NbSbF10 (P-1, #2) by r²SCAN+rVV10 => formation energy -2.91 eV/atom
CoWTe4 (P6_3/mmc, #194), spin-orbit: if heavy by Eliashberg theory (on r²SCAN's linear response, with PBEsol's spin-orbit correction) => superconducting temperature by isotropic Eliashberg theory 4.7 K, superconducting temperature by anisotropic Eliashberg theory in r2SCAN, with any correction for spin-orbit coupling 4.7 K, electron-phonon coupling λ 0.96, logarithmic mean energy of the phonons that couple in r2SCAN, with any correction for spin-orbit coupling 7.7 meV, Sommerfeld coefficient γ in r2SCAN, with any correction for spin-orbit coupling 8.94 mJ/(mol K²), London penetration depth without defects in r2SCAN, with any correction for spin-orbit coupling 133 nm
Li2BaSiSe4 (I-42m, #121), temperature: 300, bands: hse06, carriers: holes, doping: 19 by perturbation theory (r²SCAN) => electronic permittivity, as AMSET was given it 4.9
InGa3N4 (I-42m, #121), temperature: 300 by r²SCAN => lattice thermal conductivity in its best direction at 300 K by the Boltzmann equation in r2SCAN 85.35 W/(m K), mean lattice thermal conductivity with one isotope of each element at 300 K by the Boltzmann equation in r2SCAN 94.22 W/(m K), share of the heat-carrying phonons' scattering that is by four-phonon collisions at 300 K by the Boltzmann equation in r2SCAN 4.0 %, free path beyond which half of the heat is carried at 300 K by the Boltzmann equation in r2SCAN 250.9 nm, lattice thermal conductivity along a at 300 K by the Boltzmann equation in r2SCAN 85.35 W/(m K), lattice thermal conductivity along b at 300 K by the Boltzmann equation in r2SCAN 85.35 W/(m K) [expt.: In0.25Ga0.75N (alloy, P63mc): thermal conductivity 2.8 W/(m K) (film, 608 nm, 295 K, time-domain thermoreflectance)]
Ti3Mo(100) (Immm, #71) by r²SCAN => surface energy 2.15 J/m2
K11In(PO4)4 (P1, #1) by r²SCAN+rVV10 => bulk modulus 40 GPa
CaY3O2N2 (P4/mmm) by r²SCAN => bulk modulus 157 GPa
CrHfSbO6(011) (Pnc2, #30) by r²SCAN+U (remark: may be polar) => surface energy 1.64 J/m2
zinc cyanamide (I-42d, #122) by r²SCAN+rVV10 => density 3.42 g/cm³, energy above competing phases -121 meV/atom, cohesive energy 4.91 eV/atom
FeCoSi2 (P21), (10-1) surface by r²SCAN => work function 4.99 eV
SrPtH4 (I4/mcm) by a fit to the RPA's screening (on r²SCAN's bands) => inverse range of the screening 1.28 Å⁻¹
Mg3VO4 (Pm-3m), temperature: 300, grain: 20 by Boltzmann equation in r²SCAN+U (remark: without scattering by spins) => mean lattice thermal conductivity at 300 K by the Boltzmann equation in r2SCAN+U 44.66 W/(m K), lattice thermal conductivity in its worst direction at 300 K by the Boltzmann equation in r2SCAN+U 44.66 W/(m K), ratio of the best direction's lattice thermal conductivity to the worst's at 300 K by the Boltzmann equation in r2SCAN+U 1.00, mean lattice thermal conductivity in r2SCAN+U at 300 K in grains of 20 nm 12.8 W/(m K)
LiNi2Sn (Fm-3m, #225) by r²SCAN => shear modulus 31 GPa, Young's modulus 86 GPa
zirconium dibromide (P6_3/mmc, #194), temperature: 600, bands: hse06, carriers: electrons, doping: 19 by AMSET without the carriers' screening of phonons (r²SCAN's bands fitted to HSE06's, with spin-orbit coupling) => Seebeck coefficient with 10¹⁹ electrons per cm³ at 600 K by AMSET -492 μV/K, peak power factor with electrons at 600 K by AMSET 55.5 μW/(cm K²), peak power factor with electrons at 600 K by AMSET along the best axis 58.1 μW/(cm K²), ratio of the best axis's peak power factor with electrons at 600 K by AMSET to the worst axis's at that doping 1.1, peak figure of merit with electrons at 600 K for an assumed lattice 1.77
Sb6Te13 (R-3m, #166) by rev-vdW-DF2 => density 6.47 g/cm³, energy above competing phases 31 meV/atom, states at Fermi level 0.46 per eV per atom
HgGe5Si2SbAs(10-11) (P3m1, #156) by r²SCAN (remark: may be polar) => surface energy 0.87 J/m2
Rb4Bi4O11F (P4/mmm) by r²SCAN+rVV10 => magnetic moment 0.00 μB/atom
CsTa3Te3 (P63/m) by r²SCAN => spin polarisation of the current, negative for the minority spin 0.00 %, lowest plasma frequency of any direction 0.96 eV, highest plasma frequency in r2SCAN 3.64 eV, resistivity times mean free path 27.9 10⁻¹⁶ Ω m², resistivity times mean free path, along the best axis 11.3 10⁻¹⁶ Ω m², resistivity times mean free path, along the worst axis 104.8 10⁻¹⁶ Ω m²
scandium tantalate (I4_1md, #109) by r²SCAN => magnetic moment 0.00 μB/atom
Cu3NiO6 (Cmmm, #65) by r²SCAN+DMFT at 600 K (remark: with mostly assumed scattering) => paramagnet's electronic thermal conductivity at 600 K by DMFT 16.0 W/(m K), paramagnet's power factor at 600 K by DMFT 0.1 μW/(cm K²)
Cs2RbAg2GaS4 (P2_1/c, #14) by r²SCAN+rVV10 => density 4.01 g/cm³, cohesive energy 3.38 eV/atom
LiCo4GaO8 (F-43m, #216), temperature: 300 by r²SCAN+U => lattice thermal conductivity in its best direction at 300 K by the Boltzmann equation in r2SCAN+U 79.58 W/(m K), mean lattice thermal conductivity with one isotope of each element at 300 K by the Boltzmann equation in r2SCAN+U 81.01 W/(m K), share of the heat-carrying phonons' scattering that is by four-phonon collisions at 300 K by the Boltzmann equation in r2SCAN+U 1.8 %, free path beyond which half of the heat is carried at 300 K by the Boltzmann equation in r2SCAN+U 267.6 nm, lattice thermal conductivity along a at 300 K by the Boltzmann equation in r2SCAN+U 79.58 W/(m K), lattice thermal conductivity along b at 300 K by the Boltzmann equation in r2SCAN+U 79.58 W/(m K)
MgZrN2 (P3m1, #156), temperature: 300 by Boltzmann equation in r²SCAN => mean lattice thermal conductivity at 300 K by the Boltzmann equation in r2SCAN 22.45 W/(m K), lattice thermal conductivity in its worst direction at 300 K by the Boltzmann equation in r2SCAN 17.22 W/(m K), ratio of the best direction's lattice thermal conductivity to the worst's at 300 K by the Boltzmann equation in r2SCAN 1.46, mean width of the phonons, as a share of their frequency, in r2SCAN at 300 K 1.4 %, share of the lattice thermal conductivity that is tunnelling between modes at 300 K by the Boltzmann equation in r2SCAN 0.71 %
InSn4Sb7 (P3m1) by r²SCAN+rVV10 => density 5.78 g/cm³, energy above competing phases 95 meV/atom, cohesive energy 2.95 eV/atom, states at Fermi level 0.17 per eV per atom
In5F12 (Im-3) by r²SCAN+rVV10 => formation energy -2.57 eV/atom
Sc3BO6 (Cmc2_1, #36) by r²SCAN+rVV10 => formation energy -3.57 eV/atom
silver indium telluride (I-42d, #122), temperature: 300 by Boltzmann equation in PET-MAD, on a structure that the potential relaxed and DFT didn't => mean lattice thermal conductivity at 300 K by the Boltzmann equation in a learned potential 1.72 W/(m K), lattice thermal conductivity in its best direction at 300 K by the Boltzmann equation in a learned potential 1.80 W/(m K), lattice thermal conductivity in its worst direction at 300 K by the Boltzmann equation in a learned potential 1.68 W/(m K), ratio of the best direction's lattice thermal conductivity to the worst's at 300 K by the Boltzmann equation in a learned potential 1.08, mean lattice thermal conductivity with one isotope of each element at 300 K by the Boltzmann equation in a learned potential 1.72 W/(m K), mean width of the phonons, as a share of their frequency, at 300 K by the Boltzmann equation in a learned potential 5.79 % [expt.: thermal conductivity 0.015 W/(cm K) (chalcopyrite)]
HgZnTe2 (I-42d, #122), temperature: 300 by Boltzmann equation in the hybrid HSE06 => mean lattice thermal conductivity at 300 K by the Boltzmann equation in HSE06 1.63 W/(m K), lattice thermal conductivity in its worst direction at 300 K by the Boltzmann equation in HSE06 1.59 W/(m K), ratio of the best direction's lattice thermal conductivity to the worst's at 300 K by the Boltzmann equation in HSE06 1.06, mean width of the phonons, as a share of their frequency, at 300 K by the Boltzmann equation in HSE06 3.10 %, share of the lattice thermal conductivity that is tunnelling between modes at 300 K by the Boltzmann equation in HSE06 5.00 %
Pd3S8 (R-3, #148) by r²SCAN => formation energy -0.23 eV/atom
tungsten disulfide (Pnnm, #58) by r²SCAN+rVV10 => density 8.12 g/cm³, energy above competing phases 389 meV/atom, cohesive energy 5.38 eV/atom, states at Fermi level 0.44 per eV per atom [expt.: WS2 (P63/mmc): cohesive energy 5.71 eV per atom (heats of formation); WS2 (tungstenite, hexagonal, P63/mmc): density 7.5 g/cm³ (283 K)]
calcite-type gallium borate, temperature: 300 by Boltzmann equation in the hybrid HSE06 => mean lattice thermal conductivity at 300 K by the Boltzmann equation in HSE06 15.65 W/(m K), lattice thermal conductivity in its worst direction at 300 K by the Boltzmann equation in HSE06 15.54 W/(m K), ratio of the best direction's lattice thermal conductivity to the worst's at 300 K by the Boltzmann equation in HSE06 1.02, mean width of the phonons, as a share of their frequency, at 300 K by the Boltzmann equation in HSE06 1.16 %, share of the lattice thermal conductivity that is tunnelling between modes at 300 K by the Boltzmann equation in HSE06 2.57 %
Sr2NiTaO6 (I4/m, #87) by r²SCAN+U (remark: the magnetic order is undecided) => magnetic moment 0.00 μB/atom